* CsBrCl2 (R-3m): PET-MAD-S 1.6 (machine-learned potential) atomic volume 34 A^3/atom
* AuMg5 (P-62m): PET-OMat-S (machine-learned potential) atomic volume 20 A^3/atom
* MgCu2Zn3 (P6/mmm): r2SCAN+SOC atomic volume 15 A^3/atom
* TiGaSi (Cmcm), pressure: 9 GPa: HSE06 hybrid DFT frequency of the lowest Γ-point optical mode (negative values denote imaginary frequencies) 124.4 1/cm
* CdHgZn2O4 (R3m): HSE06 hybrid DFT calculated bandgap 0.5 eV
* H2InCl5 (P1): r2SCAN+D3(BJ) effective mass of electrons 0.81 m_0
* Nb6Pt3CuNi2 (C2/m), at 10 GPa: HSE06 hybrid DFT calculated bandgap 0.0 eV
* Ag2HgGeSSe3 (Cm): r2SCAN meta-GGA shortest Ag nearest-neighbour distance 2.493 angstrom, first-shell Ag bond distance (max.) 2.678 angstrom
* BiInSe3 (R3m): vdW-DF2 atomic volume 31 A^3/atom
* HgGaAlSeTe3 (P1): r2SCAN meta-GGA (remark: doubtful) effective mass of electrons 0.16 m_0
* Cs2CoS2F (P-3m1), +2.25% axial strain in the [0001] direction: DFT (PBEsol) atomic volume 21 A^3/atom
* ZnHg3S3Te (Pmn21): PET-OMat-S+D3(BJ) (machine-learned potential) G_VRH 15.90 GPa, polycrystalline Young's modulus (Hill) 43.40 GPa, Poisson's ratio (Voigt–Reuss–Hill average) 0.365, longitudinal sound speed in the polycrystalline material 3.254 km/s, aggregate shear-wave velocity VS 1.502 km/s, Debye temperature derived from elastic moduli 169.5 K
* LaPdNiZn (R3m): HSE06 hybrid DFT average DOS within approximately ±0.2 eV of the Fermi level 0.405 states/eV per atom, average vF 5.007 10⁵ m/s
* SrAg2GeS3Se (P1): AM05 (remark: doubtful: it includes the strain energy of another functional's geometry) ΔEf -0.7 eV per atom
* TiGeSi (Cmmm), in the unit cell of WGeSi: r2SCAN meta-GGA electron-phonon resistivity at 300 K 27 uOhm cm
* CsCl-type FeSi, under biaxial strain of +3% in the (001) plane, other dimensions fixed: PET-MAD-S 1.6 (machine-learned potential) (remark: without LO-TO splitting) highest-frequency Γ mode without LO–TO splitting 297 1/cm; vs experiment: unstrained FeSi (cubic, P213): highest zone-centre phonon 466 cm⁻¹ (single crystal, 20 K, infrared reflectivity with Kramers-Kronig analysis)
* LiCuF2 (R-3m): mBJ calculated minimum direct energy gap 3.649 eV
* Sc6SiGeC2 (Fm-3m): DFT-LDA ΔEf -0.8 eV per atom
* AlPOTeSe2 (P1): DFT (PBEsol) longitudinal sound speed in the polycrystalline material 3.195 km/s, aggregate shear-wave velocity VS 1.905 km/s, Debye temperature derived from elastic moduli 215.4 K
* BaMg2AgIn (I4mm): HISS+SOC calculated bandgap 0.0 eV
* HgPb2Cl4 (C2/m), in the unit cell of HgPb2Br4: DFT (PBEsol) (remark: without LO-TO splitting) highest-frequency Γ mode without LO–TO splitting 186 1/cm
* W3Te4S2 (P1): optPBE-vdW calculated bandgap 0.9 eV
* c-BAs, under biaxial strain of +2% in the (110) plane, other dimensions fixed: HSE06 hybrid DFT calculated minimum direct energy gap 3.806 eV, energy relative to the unstrained structure 12.64 meV/atom, average in-plane stress (σxx + σyy)/2 (tensile > 0) 7.218 GPa; vs experiment: unstrained BAs (zinc blende, F-43m): smallest direct gap 4.12 eV (300 K, spectroscopic ellipsometry)
* BaPt3O6 (Cmmm): r2SCAN meta-GGA compression modulus 189 GPa